DFT results

rVV10 run on GeAs2Te4 [No. 166], uniaxially strained by -1.2% along [1-100] finished: strain energy per atom = 0.853 meV atom⁻¹, uniaxial stress σ (positive in tension) = -0.777 GPa
PBEsol run on RbNaSb2S4 [No. 5] finished: CBM effective mass = 0.43 m0
PBEsol run on In2BAl2Sb5 [No. 44] finished: cell volume per atom = 28.5 Å³ per atom
r2SCAN run on Mg2AuAlTe4 [No. 121] finished: CBM effective mass = 0.15 m0
PBEsol run on CdHg3TeSe3 [No. 8] finished: formation energy from the elements = -0.27 eV atom⁻¹
LDA run on GeSi7 [No. 156] finished: cell volume per atom = 20.0 Å³ per atom
MACE-MPA-0 (machine-learned potential) run on SrCa3Bi6 [C2] finished: B_0 = 35 GPa
HSEsol run on WNb2AlC2 [No. 156] finished: calculated VBM–CBM gap = 0.00 eV
TM run on GaCl [Cmcm], +1.6% uniaxial strain along [001], other dimensions held finished: calculated VBM–CBM gap = 0.17 eV
GLLB-SC run on h-BN [No. 194], applied [11-20]–[1-100] shear of +3% finished: calculated VBM–CBM gap = 7.05 eV; vs expt.: unstrained BN (hexagonal, P63/mmc): band gap 6.4 eV (approximate)
PBEsol run on Mg8Ni3Rh [C2/m] finished: formation energy from the elements = -0.16 eV atom⁻¹
AM05 run on NaBrF2 [No. 194] (remark: doubtful: it includes the strain energy of another functional's geometry) finished: formation energy from the elements = -1.68 eV atom⁻¹
optB88-vdW run on CuPd2In [No. 225] finished: DOS near E_F (about ±0.2 eV) = 0.405 states/eV per atom, mean Fermi speed = 8.231 10⁵ m/s
rVV10 run on Cd3GeI8 [No. 166] finished: B_0 = 20 GPa
B1WC run on Ga2S2Te [Cc] finished: calculated minimum direct band gap = 2.677 eV
PBEsol run on Mn2PtPd [P4/mmm] (remark: not the ground state; without LO-TO splitting) finished: maximum zone-center phonon frequency (no LO-TO splitting) = 248 cm^-1
DD-RSH-CAM run on B3N2P [No. 119] finished: calculated VBM–CBM gap = 2.40 eV
HSE06 run on Cs2ZrCl6 [P-3m1], +0.5% uniaxial strain along [1-100] finished: mean lateral strain ε_lat = -0.122 %
HSE06+D3(BJ) run on TiTe2 [P63mc], +3% biaxial strain in the (0001) plane finished: calculated VBM–CBM gap = 0.00 eV; vs expt.: unstrained TiTe2 (P-3m1): band gap 0 eV (metallic, no gap)
HISS run on FeCo3Ga4 [P4/mmm] finished: maximum local spin moment = 3.052 μ_B
HSE06 run on Y6Ru4AgAu [No. 139] finished: cell volume per atom = 20.8 Å³ per atom
r2SCAN run on InGaAl3N5 [Imm2] (remark: without LO-TO splitting) finished: maximum zone-center phonon frequency (no LO-TO splitting) = 802 cm^-1
rMS-RPBEl run on CaLi4P2 [No. 166] finished: harmonic average of the effective mass of holes over crystal directions = 0.448 m0
r2SCAN run on HfO2 [Pca21], +1.2% shear strain between [100] and [010] finished: calculated minimum direct band gap = 5.162 eV; vs expt.: unstrained HfO2 (monoclinic, P21/c): smallest direct gap 5.61 eV (powder, 300 K, diffuse reflectance)
HSE06 run on Cd5S2Te3 [No. 119] finished: calculated minimum direct band gap = 1.419 eV
PET-OMat-S+D3(BJ) (machine-learned potential) run on LiNbO2 [P63/mmc], +1% biaxial strain in the (10-10) plane finished: cell volume per atom = 9.7 Å³ per atom; vs expt.: unstrained LiNbO2 (P63/mmc): volume 9.66 Å³/atom (diffraction)
PET-OMAD-S (machine-learned potential) run on InB3Sb2As2 [No. 8] finished: B_0 = 88 GPa
PET-OMat-S+D3(BJ) (machine-learned potential) run on Cd2Mg2S3Se [No. 160] finished: elastic stiffness coefficient c44 = 14.04 GPa, VRH Poisson's ratio = 0.366, polycrystalline P-wave velocity = 4.525 km s⁻¹, transverse sound velocity v_t of the polycrystalline aggregate = 2.078 km s⁻¹, Debye temperature from elastic wave velocities = 239.7 K
WC run on Ti4RhAu [P4/mmm] finished: cell volume per atom = 15.8 Å³ per atom
PET-MAD-S 1.6 (machine-learned potential) run on Ga5AlP3N3 [No. 156] finished: lowest ω_opt(Γ) (< 0 if imaginary) = 57.37 cm^-1
PET-OMAD-S (machine-learned potential) run on Cs4I3F [Pm-3m] finished: Debye temperature from elastic wave velocities = 104.6 K
PBEsol run on MoPtNi2 [No. 25] finished: B_0 = 265 GPa